Calculated properties

| formula | space group | system | theory | remark | result | measured |
|---|---|---|---|---|---|---|
| Pb3Si5 | Cm | - | r2SCAN | - | atomic volume 26.9 Å3/atom | - |
| InGa2P3 | Cmc21 | +2.4% biaxial strain in the (100) plane | r2SCAN | doubtful | relative permittivity εr (electronic contribution, averaged over directions) 9.619; long-wavelength index of refraction (isotropic average) 3.102 | - |
| Ag2ZnSnS4 | I-42m | +0.5% biaxial strain in the (001) plane | HSE06 | - | cell parameter a 5.542 Å; cell parameter along the c axis 12.15 Å; ρ_calc 4.700 g/cm3; mean nearest-neighbour distance 2.430 Å; distance from silver to the closest atom in its first coordination shell 2.565 Å; longest Ag bond length in the first coordination shell 2.565 Å | unstrained Ag2ZnSnS4 (pirquitasite, I-4): density = 4.822 g/cm³ (X-ray density, natural mineral); unstrained Ag2ZnSnS4 (pirquitasite, stannite type, I-42m): a = 5.786, c = 10.829 Å |
| CuGaSSe | I212121 | - | MACE-MPA-0 (machine-learned potential) | - | atomic volume 20.9 Å3/atom | - |
| CsScCdCl6 | P312 | - | LDA | - | electron effective mass 1.46 m_e | - |
| CaInVF6 | P312 | -2.25% uniaxial strain along [0001] | PET-OMat-S (machine-learned potential) | - | atomic volume 18.3 Å3/atom | - |
| TaNbNi | Cmmm | - | rVV10 | - | DOS near EF (about ±0.4 eV) 0.948 states/eV per atom | - |
| SnSiO4 | P2221 | - | PBEsol | without LO-TO splitting | highest-frequency Γ mode without LO–TO splitting 1046 cm⁻¹ | - |
| LaZnSi | P63/mmc | - | PBEsol+U | - | DOS near EF (about ±0.2 eV) 0.761 states/eV per atom | - |
| W2B | I4/mcm | +1.5% uniaxial strain along [100] | WC | - | DOS near EF (about ±0.2 eV) 0.593 states/eV per atom | - |
| HfAuIn | F-43m | - | MACE-MPA-0 (machine-learned potential) | - | atomic volume 22.8 Å3/atom | - |
| Na3Au2I | P4/mmm | - | SevenNet-0 (machine-learned potential) | - | lowest Γ-point phonon frequency excluding acoustic modes (imaginary reported as negative) 23.45 cm⁻¹ | - |
| hexagonal Na3Sb | P63/mmc | at 4 GPa | TPSSh | - | computed energy gap 1.45 eV | Na3Sb (α, P63/mmc) at ambient pressure: band gap = 1.1 eV |
| ordered Mg0.75Zn0.25Se | R-3m | at 10 GPa | RS-DDH | - | computed energy gap 1.97 eV | - |
| MgRh2Al | P4/mmm | - | PBEsol | - | DOS near EF (about ±0.2 eV) 0.299 states/eV per atom; Fermi velocity averaged over the Fermi surface 7.246 10⁵ m/s; Voigt–Reuss–Hill shear modulus 97.93 GPa; Young's modulus (Voigt–Reuss–Hill average) 247.0 GPa; elastic constant C11 310.3 GPa; elastic constant C12 93.53 GPa | - |
| BaLaZn2Si2 | P-3m1 | - | MS1 | doubtful: it includes the strain energy of another functional's geometry | formation enthalpy -0.47 eV/atom | - |
| Au2Ga2SeS3 | Cm | - | r²SCAN+D3(BJ) | - | harmonic mean of the directional hole effective masses 0.576 m_e; maximum phonon frequency at Γ (simulation cell) 377.1 cm⁻¹; alloy formation enthalpy from the I-42m parent compounds AuGaSe2 and AuGaS2 1.200 meV atom⁻¹ | - |
| Bi2O3 | Fdd2 | - | LDA | - | atomic volume 23.1 Å3/atom | Bi2O3 (P-421c): volume = 16.91 Å³/atom (diffraction) |
| Sc2YGaN4 | C2/m | - | r2SCAN | without LO-TO splitting | highest-frequency Γ mode without LO–TO splitting 646 cm⁻¹ | - |
| ZrSn2O6 | P-31m | - | vdW-DF3-opt1 | - | Voigt–Reuss–Hill shear modulus 94.55 GPa; Young's modulus (Voigt–Reuss–Hill average) 243.5 GPa; elastic constant C11 334.9 GPa; elastic constant C12 154.1 GPa; elastic constant C13 141.4 GPa | - |
| AgAlS2 (silver aluminum sulfide) | P-4m2 | - | r2SCAN | - | total (electronic + ionic) dielectric constant 7.6 | - |
| NaIn2GaI4 | P2/m | - | OFR2 | - | atomic volume 36.4 Å3/atom | - |
| KLi3O2 | Pn-3m | - | RPA@r²SCAN | doubtful: the cell and its end members may not have kept one structure | alloy formation enthalpy from the Fm-3m parent compounds Li2O and K2O 476.0 meV atom⁻¹ | - |
| Sn3Ge2Si3 | P3m1 | - | HSE06 | - | elastic constant C44 34.01 GPa; Hill-averaged Poisson ratio 0.256; hardness (Vickers, empirical estimate) 5.476 GPa; speed of sound (longitudinal, polycrystalline) 4.859 km/s; shear sound speed (polycrystalline) 2.783 km/s; Debye temperature derived from elastic moduli 310.9 K | - |